Calculated properties

AgMg2InS4 (Cm), (11-1) surface by r²SCAN => surface energy 0.51 J/m2
HfMnAs2 (#156) by r²SCAN => density 7.24 g/cm³, energy above competing phases 146 meV/atom, cohesive energy 4.54 eV/atom
Nb4O9(O2) (#1) by r²SCAN => formation energy -2.59 eV/atom
Fe3Te4 (#15) by r²SCAN => volume 23.6 Å³/atom
TlBO3(10-14) slab (#167) by r2SCAN+rVV10 => semilocal ionisation energy 7.19 eV, semilocal electron affinity 5.94 eV
Hf6N(301) slab (#51) by r²SCAN => surface energy 2.24 J/m2
MgHgGeSiAsP3 (#1) by r²SCAN => shear modulus 37 GPa, Young's modulus 96 GPa
Cr3Si-type Nb3Sb(100) slab by r²SCAN => surface energy 2.16 J/m2
K2VSbSe2S3 (#40) by r2SCAN+rVV10 => bulk modulus 16 GPa
PtO2 (Pa-3) by B3LYP => calculated band gap 1.50 eV [experimental value: PtO2 (P-3m1): band gap = 1.3 eV (film, optical)]
Ba2HfO4 (I4/mmm), (001) surface by band alignment in G0W0 (on r2SCAN's bands) => ionisation energy by G0W0 at the most stable face 5.10 eV, electron affinity by G0W0 -0.23 eV
Ag2HgSnS4 (#121) by r²SCAN => formation energy -0.31 eV/atom